GdAu in Cmcm was studied in r²SCAN, where its largest local moment equals 7.14 μ_B, its magnetisation μ<sub>0M</sub> equals 0.00 T, its abs(P(E<sub>F</sub>)) equals 0.0 % and its energy gain of the FM state over the most stable alternative spin configuration equals -16 meV per magnetic atom. Within r²SCAN, HfCrC in P4/nmm is found to have a largest local moment of 2.14 μ_B, a magnetisation μ<sub>0M</sub> of 0.00 T, an abs(P(E<sub>F</sub>)) of 0.0 % and an energy gain of the FM state over the most stable alternative spin configuration of -277.4 meV per magnetic atom. Cs<sub>9</sub>Cr<sub>7</sub>O<sub>24</sub> in R3 was studied in r2SCAN+U (remark: the magnetic order is undecided), where its largest local moment equals 2.40 μ_B, its magnetisation μ<sub>0M</sub> equals 0.04 T and its energy gain of the FM state over the most stable alternative spin configuration equals 0.0 meV per magnetic atom. NpVB<sub>4</sub> in Cmmm was studied in r²SCAN, where its largest local moment equals 2.95 μ_B, its magnetisation μ<sub>0M</sub> equals 0.55 T, its abs(P(E<sub>F</sub>)) equals 72 % and its energy gain of the FM state over the most stable alternative spin configuration equals 8 meV per magnetic atom. Within GGA-PBE, Mn<sub>2</sub>NiPt in I4/mmm is found to have a largest local moment of 3.42 μ_B, a magnetisation μ<sub>0M</sub> of 0.00 T, an abs(P(E<sub>F</sub>)) of 0.0 % and an energy gain of the FM state over the most stable alternative spin configuration of -344 meV per magnetic atom. Experiment gives La2CoMnO6 (P21/c) a saturation moment per atom of 0.568 μB (powder, 5 K, vibrating-sample magnetometry at 5 T). Within GGA-PBE, lanthanum cobalt manganese oxide in C2/m is found to have a largest local moment of 2.55 μ_B, a magnetisation μ<sub>0M</sub> of 0.59 T, an abs(P(E<sub>F</sub>)) of 100 % and an energy gain of the FM state over the most stable alternative spin configuration of 3 meV per magnetic atom. Within r²SCAN, Y<sub>2</sub>CrMoO<sub>6</sub> in P2<sub>1</sub>/c is found to have a largest local moment of 2.30 μ_B, a magnetisation μ<sub>0M</sub> of 0.00 T and an energy gain of the FM state over the most stable alternative spin configuration of -54 meV per magnetic atom. SrMnSbAs in Imm2 was studied in r²SCAN, where its largest local moment equals 4.01 μ_B, its magnetisation μ<sub>0M</sub> equals 0.00 T, its abs(P(E<sub>F</sub>)) equals 0.0 % and its energy gain of the FM state over the most stable alternative spin configuration equals -390 meV per magnetic atom.